Calculated properties

[PBE+D3(BJ)] trigonal ordered AlSe0.5S0.5 [P3m1, #156], +1.6% biaxial strain parallel to (0001): computed energy gap = 1.22 eV
[DFT-PBEsol] InAlO3 [R3]: computed energy gap = 2.58 eV
[HSE06@PBE] orthorhombic Cs2Se3 [Cmc21, #36], lattice fixed to that of Cs2Te3: computed energy gap = 1.68 eV
[DFT-r2SCAN] Ni, -1.5% biaxial strain parallel to (001): computed energy gap = 0.00 eV [observed: unstrained Ni (Fm-3m): band gap 0 eV (a metal, no gap)]
[PBE+D3(BJ)] monoclinic ordered Sn0.5Ge0.5Se2 [P2/m, #10], [001] axis strained uniaxially by +2%: computed energy gap = 0.00 eV
[DFT-PBE] SnGe4 [I-4m2], +2.25% shear strain between [100] and [001]: computed energy gap = 0.00 eV
[DFT-PBE] TaNbP2 [C2], +1% biaxial strain in the (010) plane: computed energy gap = 0.00 eV
[GW (G₀W₀@PBEsol)] c-BP, (001) biaxial strain, ε_∥ = +2.25%, ε_⊥ = 0: computed energy gap = 1.66 eV [observed: unstrained BP (adamantine, F-43m): band gap 2.0 eV (300 K)]
[HSE03] trigonal InAl5N5P [P3m1, #156], lattice fixed to that of GaAl5N5P: computed energy gap = 0.00 eV
[DFT-HSE06] monoclinic TiSi2O6 [C2, #5], at 5 gigapascals: computed energy gap = 6.24 eV
[GW (G₀W₀@PBE)] ZrO2 [P42/nmc]: computed energy gap = 5.55 eV [observed: band gap 5.8 eV (tetragonal)]
[HSE06@PBE] orthorhombic YAlO3 [Imma, #74], -2% biaxial strain parallel to (001): computed energy gap = 6.15 eV
[DFT-PBE] hexagonal Ta3Sn [P63/mmc, #194]: computed energy gap = 0.00 eV [observed: Ta3Sn (A15, Pm-3n): band gap 0 eV (a metal, no gap)]
[DFT (LDA)] hexagonal MoN [P63/mmc, #194], -1% biaxial strain parallel to (0001): computed energy gap = 0.00 eV [observed: unstrained MoN (phase not stated): band gap 0 eV (a metal, no gap)]
[DFT-PBEsol] tetragonal TiNbCo4Al2 [P-4m2, #115], -1% biaxial strain parallel to (001): computed energy gap = 0.00 eV
[PBE+U+D3] monoclinic ordered CuIn0.5Al0.5O2 [C2/m, #12]: computed energy gap = 1.11 eV